- bismuth selenide, freestanding sheet: SevenNet-l3i5 (machine-learned potential) in-plane ⟨Y<sub>2D</sub>⟩ 45.15 N/m
- Sn2S3Se in Imm2, -0.75% biaxial strain in the (001) plane: DFT (r2SCAN) unit cell dimension a 7.369 Å, unit cell dimension b 7.469 Å, c-axis lattice parameter 10.61 Å, volumetric mass density 4.691 g/cc, average nearest-neighbor distance ⟨d<sub>NN</sub>⟩ 2.595 Å, shortest Sn nearest-neighbour distance 2.574 Å
- PtFe<sub>5</sub> in Cmmm, No. 65: EAM (force field) bulk modulus 223 GPa
- NaLi2F3 in P2/m: LAK (remark: doubtful: it includes the strain energy of another functional's geometry) heat of formation -3.15 eV per atom
- OsCo in Pm-3m, No. 221: PET-OMat-S (machine-learned potential) volume per atom 12.6 A^3/atom
- IrNbS in Pmn2<sub>1</sub>, No. 31: DFT (LDA) conduction-band effective mass 0.61 m0
- Pb<sub>7</sub>SeTe<sub>6</sub> in C2/m, No. 12, -0.8% biaxial strain parallel to (001): DFT-PBEsol largest Pb–ligand distance in the first coordination shell 3.228 Å, ε<sub>⊥</sub> (normal to the (001) plane) 0.705 %
- Li<sub>4</sub>H<sub>3</sub>O<sub>3</sub>I in P2<sub>1</sub>/m, No. 11: PW91 G<sub>H</sub> 8.58 GPa, Young's modulus E in the Hill approximation 22.48 GPa, Poisson's ratio (Hill) 0.310, v<sub>L</sub> (polycrystal) 3.738 km/s, shear sound speed (polycrystalline) 1.960 km/s
- NaLiNb<sub>2</sub>O<sub>6</sub> in R3, No. 146: DFT-PBE unit cell dimension a 5.393 Å, c-axis lattice parameter 14.01 Å, volumetric mass density 4.402 g/cc, average nearest-neighbor distance ⟨d<sub>NN</sub>⟩ 1.960 Å, shortest Na nearest-neighbour distance 2.329 Å, largest Na–ligand distance in the first coordination shell 2.519 Å
- NiCu<sub>3</sub> in Fm-3m, No. 225: DFT-PBE computed band gap 0.00 eV; vs experiment: Cu0.75Ni0.25 (alloy, Fm-3m): band gap 0 eV (metallic, no gap)
- Zr<sub>3</sub>Si<sub>3</sub>N<sub>8</sub> in R3, No. 146, -1.2% biaxial strain parallel to (0001): DFT-PBEsol ε<sub>⊥</sub> (normal to the (0001) plane) 0.638 %
- HfSSe in C2/m: PBE+D3(BJ) heat of formation -1.51 eV per atom
- PbSiGe2 in Pmm2: MACE-MPA-0 (machine-learned potential) volume per atom 26.5 A^3/atom
- Sn<sub>2</sub>GeSi<sub>2</sub> in R3m, No. 160: GFN1-xTB (tight binding) volume per atom 26.6 A^3/atom
- γ-gallium selenide: DFT (LDA) G<sub>H</sub> 19.17 GPa, Young's modulus E in the Hill approximation 47.80 GPa, elastic constant C<sub>11</sub> 104.1 GPa, elastic constant C<sub>12</sub> 27.32 GPa, elastic constant C<sub>13</sub> 12.44 GPa
- iron palladium in P6<sub>3</sub>/mmc, No. 194, +1% biaxial strain parallel to (0001): DFT-PBE electronic density of states near the Fermi level (within about 0.2 eV) 0.810 states/eV per atom, mean Fermi speed 3.610 10⁵ m/s, spin polarisation near the Fermi level -64.84 %, maximum site-projected spin moment 2.992 μ_B; vs experiment: unstrained FePd (P4/mmm): ordered moment 2.9 μB (for Fe, neutron diffraction)
- CdBe<sub>4</sub>Se<sub>5</sub> in I-4m2, No. 119: hybrid DFT (HSE06) computed smallest direct gap 3.248 eV
- Ti2Ru4RhAl3 in P4mm: DFT-PBEsol volumetric mass density 8.323 g/cc, average nearest-neighbor distance ⟨d<sub>NN</sub>⟩ 2.589 Å, unit cell dimension a 3.021 Å, c-axis lattice parameter 14.95 Å, ⟨d⟩ from the Rh site to its 14 NNs 2.800 Å
- Heusler TiRu2Al in Fm-3m: DFT (LDA) lowest zone-center optical phonon frequency (negative if imaginary) 195.8 cm⁻¹
- GeSiN2O in Cm, -1.2% biaxial strain in the (001) plane: SCAN computed band gap 4.38 eV
- Pt<sub>2</sub>GeSi in Pmn2<sub>1</sub>, No. 31, -0.75% biaxial strain parallel to (010): DFT-PBE largest Ge–ligand distance in the first coordination shell 2.999 Å, ε<sub>⊥</sub> (normal to the (010) plane) 0.913 %
- Zn8S3Se3Te2 in P3m1: DFT (LDA) unit cell dimension a 3.938 Å, c-axis lattice parameter 25.85 Å, volumetric mass density 5.316 g/cc, average nearest-neighbor distance ⟨d<sub>NN</sub>⟩ 2.371 Å
- tetracalcium trialuminate in I-43m, No. 217: DFT-PBE conduction-band effective mass 0.46 m0
- InAlAsSb in Ima2, No. 46, Cm-ordered: PET-OMAD-S+D3(BJ) (machine-learned potential) energy relative to the Pm ordering -2.356 meV/atom
- CaFe2Ge2O8 in P-3: PBE+U maximum site-projected spin moment 4.240 μ_B
- zinc-blende ZrC in F-43m: GW (G0W0 from PBEsol) computed smallest direct gap 0.538 eV
- MgZnO<sub>2</sub> in I-42d, No. 122, -1% biaxial strain parallel to (100): HSE06@PBE computed smallest direct gap 3.787 eV; vs experiment: MgZnO2 (alloy, P63mc): band gap 4.5 eV (film)
- KNiP<sub>3</sub>O<sub>9</sub> in R3, No. 146: DFT-PBE maximum site-projected spin moment 1.654 μ_B
- LiGe<sub>2</sub>N<sub>3</sub> in Cmc2<sub>1</sub>, No. 36, same cell size and shape as LiSi<sub>2</sub>N<sub>3</sub>: DFT (LDA) conduction-band effective mass 0.35 m0
- CdZnSeTe in R3m, +1.6% biaxial strain in the (0001) plane: HSE06@PBE computed smallest direct gap 1.348 eV
- CaZn<sub>2</sub>Cu<sub>3</sub> in Cmmm, No. 65, +3% [100] uniaxial strain, lateral dimensions fixed: revPBE computed band gap 0.00 eV
- half-Heusler yttrium platinum antimonide, -2% biaxial strain parallel to (001): DFT-PBE (remark: without LO-TO splitting) ω<sub>max</sub>(Γ) 188 cm⁻¹